DFT results

[DD-RSH-CAM] c-zirconium(IV) nitride: calculated band gap = 1.54 eV; vs experiment: band gap = 1.6 eV (cubic (c-Zr3N4))
[hybrid DFT (HSE06)] Br5CaClSbTl [P1]: calculated band gap = 3.38 eV
[DD-r²SCANH] ordered LiSn0.5Ge0.5S2 [I-42m]: calculated band gap = 2.64 eV
[hybrid DFT (HSE06)] L12 Pd3Sn, +1.5% biaxial strain in the (111) plane: calculated band gap = 0.00 eV
[DFT (r2SCAN)] GaInO3 [R32]: calculated band gap = 2.37 eV; vs experiment: GaInO3 (β-Ga2O3 type, C2/m): band gap = 3.3 eV (approximate)
[SCAN+rVV10] As2B4PSb [Pmm2], -0.5% biaxial strain in the (100) plane: calculated band gap = 0.66 eV
[hybrid DFT (HSE06)] LiMgHgSb [F-43m]: calculated band gap = 0.39 eV
[DFT (r2SCAN)] InGaZnO4 [R3m]: calculated band gap = 1.72 eV; vs experiment: InGaZnO4 (R-3m): band gap = 3.5 eV (single crystal)
[HISS] In4GaP3Sb2 [R3m], at 2 GPa: calculated band gap = 0.00 eV
[B1WC] hexagonal cadmium selenide, +2% biaxial strain in the (10-10) plane: calculated band gap = 1.30 eV; vs experiment: unstrained CdSe (α, P63mc): band gap = 1.74 eV (298 K)
[GW (G0W0 from HSE06)] ZnCdSe2 [Cm], at 1 GPa: calculated band gap = 2.28 eV; vs experiment: ZnCdSe2 (alloy, F-43m) at ambient pressure: band gap = 2.1 eV (experimental value quoted from Adachi's 2009 compilation)
[hybrid DFT (HSE06)] H4KMgRb [I4mm], at 10 GPa: calculated band gap = 4.93 eV
[hybrid DFT (HSE06)] Br3FHRb5 [Cm], on the lattice of Cs5HBr3F: calculated band gap = 3.72 eV
[DFT (r2SCAN)] molybdenum phosphide [P-6m2], +2.4% uniaxial strain along [1-100]: calculated band gap = 0.00 eV; vs experiment: unstrained MoP (P-6m2): band gap = 0 eV (a metal, no gap)
[BLYP] Heusler Co2SnTi: calculated band gap = 0.00 eV
[DFT (r2SCAN)] Al6As2PSb3 [P3m1]: calculated band gap = 0.88 eV
[r²SCANh] InPSSe3 [P1]: calculated band gap = 2.69 eV
[r²SCAN+rVV10] lead metatantalate [P4/mmm], +2.25% uniaxial strain along [001]: calculated band gap = 2.37 eV
[MN12-SX] ordered LiTa0.5Nb0.5O2 [P-6m2], 1 + 1 superlattice: calculated band gap = 2.43 eV
[rVV10] HfS4Se2Sn2 [Cm], +1.2% biaxial strain in the (001) plane: calculated band gap = 0.23 eV
[B3PW91] ordered Ga0.6Al0.4P0.6As0.4 [Imm2]: calculated band gap = 2.51 eV
[hybrid DFT (HSE06)] Al2GaN4Y [Pm]: calculated band gap = 3.38 eV
[r²SCAN+SOC] Ag2Cu [P4/mmm]: calculated band gap = 0.00 eV
[OFR2] PdS2Ta [P-6m2], on the lattice of VPdS2: calculated band gap = 0.00 eV
[hybrid DFT (HSE06)] Rb2OsO2F4 [C2/m], +2.25% shear strain between [010] and [100]: calculated band gap = 3.17 eV
[vdW-DF-C09] GaInS2Se [Cm], +2.25% biaxial strain in the (001) plane, other dimensions held: calculated band gap = 0.37 eV
[hybrid DFT (HSE06)] Na [Im-3m], -2.25% biaxial strain in the (111) plane: calculated band gap = 0.00 eV; vs experiment: unstrained Na (bcc, Im-3m): band gap = 0 eV (a metal, no gap)
[HSE12] CuHg4 [I4/mmm]: calculated band gap = 0.00 eV
[PBE0] AgCuHgS4Sn [I-4]: calculated band gap = 1.49 eV
[WC] CuPdSc2 [P4/mmm]: calculated band gap = 0.00 eV
[MGGAC] Ba2CeO6Ru [Fm-3m]: calculated band gap = 0.00 eV
[evGW0@r²SCAN] ordered Ga0.4Al0.6P0.8As0.2 [Imm2], at 4 GPa: calculated band gap = 2.10 eV